{"compound": "CrVO4-type GaPO4", "method": "r2SCAN", "volume per atom [A^3/atom]": 10.3, "lab value": "GaPO4 (P3121): volume = 12.74 Å³/atom (293 K, diffraction)"}
{"compound": "HgCN2", "space_group": "P21/c", "system": "-1.5% biaxial strain in the (001) plane", "method": "optPBE-vdW", "volume per atom [A^3/atom]": 16.0, "lab value": "unstrained HgCN2 (P21/c): volume = 15.25 Å³/atom (diffraction)"}
{"compound": "C3H3ClN2O3", "space_group": "P21/m, monoclinic", "method": "rVV10", "volume per atom [A^3/atom]": 11.2}
{"compound": "LiScPdGe", "space_group": "P-43m", "system": "-0.5% biaxial strain in the (111) plane", "method": "PET-MAD-S 1.6 (machine-learned potential)", "volume per atom [A^3/atom]": 16.1}
{"compound": "K2Fe2AlGaH12", "space_group": "C2", "method": "PET-OMAD-S+D3(BJ) (machine-learned potential)", "volume per atom [A^3/atom]": 9.8}
{"compound": "SrLaCu2Ge12", "space_group": "I4/mmm", "system": "-0.5% biaxial strain in the (100) plane", "method": "r2SCAN", "volume per atom [A^3/atom]": 20.5}
{"compound": "BaNi3O4", "space_group": "Cmmm, orthorhombic", "method": "r2SCAN", "remark": "not the ground state", "volume per atom [A^3/atom]": 14.6}
{"compound": "CuAuAl2S4", "space_group": "I-4, tetragonal", "system": "under 2 GPa pressure", "method": "r2SCAN", "volume per atom [A^3/atom]": 19.1}
{"compound": "Cd3HgS2Se2", "space_group": "R3m", "system": "+1.6% biaxial strain in the (11-20) plane", "method": "PBEsol", "volume per atom [A^3/atom]": 27.1}
{"compound": "Li6PO5Br", "space_group": "F-43m", "system": "+1% biaxial strain in the (001) plane", "method": "HSE06", "volume per atom [A^3/atom]": 11.0}
{"compound": "YbPt5", "space_group": "P6/mmm, hexagonal", "system": "uniaxially strained by +2.4% along [0001]", "method": "r2SCAN", "volume per atom [A^3/atom]": 18.1}
{"compound": "CoCu2In3", "space_group": "P-3m1, trigonal", "method": "rVV10", "volume per atom [A^3/atom]": 16.8}
{"compound": "Cd4Cu3", "space_group": "I4/mmm", "method": "PET-MAD-S 1.6 (machine-learned potential)", "volume per atom [A^3/atom]": 16.5}
{"compound": "ZrTi2WC4", "space_group": "C2/m", "method": "r2SCAN+D3(BJ)+SOC", "volume per atom [A^3/atom]": 10.7}
{"compound": "Sc3Y2Ga2N7", "space_group": "R3m, rhombohedral", "system": "-1.2% (0001) biaxial strain", "method": "PBEsol", "volume per atom [A^3/atom]": 11.3}
{"compound": "Y5N", "space_group": "R-3m, rhombohedral", "method": "HSE06", "volume per atom [A^3/atom]": 26.9}
{"compound": "MoSe2", "space_group": "P-6m2", "system": "at 1 GPa", "method": "MACE-MPA-0+D3(BJ) (machine-learned potential)", "volume per atom [A^3/atom]": 20.3}
{"compound": "IrRu4Ag", "space_group": "P3m1, trigonal", "method": "PBEsol", "volume per atom [A^3/atom]": 14.0}
{"compound": "HfTi2Cu4Si4", "space_group": "Imm2, orthorhombic", "system": "+0.5% (010) biaxial strain", "method": "r2SCAN", "volume per atom [A^3/atom]": 14.0}
{"compound": "SmO2", "space_group": "C2/m", "method": "PBEsol", "volume per atom [A^3/atom]": 13.4}
{"compound": "FePt6Cu", "space_group": "I4/mmm, tetragonal", "method": "MACE-MPA-0 (machine-learned potential)", "volume per atom [A^3/atom]": 14.9}
{"compound": "AcAgSO6", "space_group": "P312, trigonal", "method": "MACE-MPA-0 (machine-learned potential)", "volume per atom [A^3/atom]": 13.6}
{"compound": "Sr3Au6Zn3AlGa2", "space_group": "F222, orthorhombic", "method": "r2SCAN", "volume per atom [A^3/atom]": 21.5}
{"compound": "NbAs2", "space_group": "C2/m", "system": "started as C2", "method": "r2SCAN", "volume per atom [A^3/atom]": 18.2, "lab value": "volume = 18.01 Å³/atom (295 K, diffraction)"}
{"compound": "BaCaSnBiO6", "space_group": "F-43m", "system": "at 3 GPa", "method": "LDA", "volume per atom [A^3/atom]": 14.1}
{"compound": "C30H18", "space_group": "P21/c, monoclinic", "system": "under 6 GPa pressure", "method": "HSE06+D3", "volume per atom [A^3/atom]": 7.5, "lab value": "C30H18 (P21/c) at ambient pressure: volume = 9.30 Å³/atom (100 K, diffraction)"}
{"compound": "InAl2B2As5", "space_group": "R3m, rhombohedral", "method": "N12", "volume per atom [A^3/atom]": 19.7}
{"compound": "In2GaAlN4", "space_group": "Amm2, orthorhombic", "system": "uniaxially strained by -1% along [100]", "method": "r2SCAN", "volume per atom [A^3/atom]": 13.0}
{"compound": "Au3TaTe4", "space_group": "P-42m, tetragonal", "method": "PBEsol", "volume per atom [A^3/atom]": 27.1}
{"compound": "TiRuRhAl", "space_group": "F-43m, cubic", "method": "HSE06", "volume per atom [A^3/atom]": 13.6}
{"compound": "C4H8N2O2Se", "space_group": "P-1, triclinic", "system": "uniaxially strained by -1.5% along [010]", "method": "r2SCAN+D3(BJ)", "volume per atom [A^3/atom]": 9.6}
{"compound": "Ga5N2PSb2", "space_group": "R3m", "system": "at 5 GPa", "method": "PBEsol", "volume per atom [A^3/atom]": 18.1}